DFT results

HSE06@PBE run on rhombohedral Cd1 Cl2 (R3̄m, #166), free-standing 2D crystal, 1L nanosheet finished: computed band gap = 5.33 eV; vs measured: bulk Cd1 Cl2 (R-3m): band gap = 6.4 eV (single crystal, near-normal-incidence reflectance)
DFT (PBEsol) run on bcc Fe, (111) facet, 4.1 Å thick film finished: computed band gap = 0.00 eV; vs measured: bulk Fe (Im-3m): band gap = 0 eV (a metal, no gap)
r2SCAN meta-GGA run on tetragonal Mg1 O6 Sr2 W1 (I4/m, #87), (100) facet, 8.4 Å thick film finished: computed band gap = 2.12 eV; vs measured: bulk Mg1 O6 Sr2 W1 (I4/m): optical gap = 3.6 eV (onset of absorption, approximate)
DFT-LDA run on cubic Li1 Mg1 Sn1 (F4̄3m, #216), (110) facet, 11.2 Å thick film finished: computed band gap = 0.00 eV
DFT-LDA run on Ti3Al8 (C2/m) finished: computed band gap = 0.00 eV
DFT (PBE) run on 4H-SiC (P6₃mc, #186), (101̄0) facet, 5.4 Å film with H-terminated surfaces finished: computed band gap = 3.15 eV; vs measured: bulk SiC (4H, P63mc): band gap = 3.26 eV (below 5 K)
DFT (PBE) run on NaCl-type SnAs, (110) facet, 6.1 Å thick film finished: computed band gap = 0.00 eV
PBE0@PBE run on rhombohedral C2 Hf1 Si1 (R3m, #160), (112̄0) facet, 6.6 Å thick film finished: computed band gap = 2.27 eV
LAK run on zinc-blende GaN, (110) facet, 9.7 Å thick film finished: computed band gap = 1.95 eV; vs measured: bulk GaN (zincblende, F-43m): band gap = 3.3 eV (0 K, direct)
HSE06 hybrid DFT run on rhombohedral Cd1 Pb1 Se1 Te1 (R3m, #160), (112̄0) facet, 8.5 Å thick film finished: computed band gap = 1.67 eV
HSE06 hybrid DFT run on C1 Y2, film, in (112̄0) orientation,, thickness t ≈ 7 Å finished: computed band gap = 0.00 eV
HSE06@PBE run on gamma-GaSe, free-standing 2D crystal, 2-layer slab finished: computed band gap = 2.35 eV; vs measured: GaSe (R3m): band gap = 3.5 eV (film, doped, 1 layer, 77 K, Scanning tunnelling spectroscopy)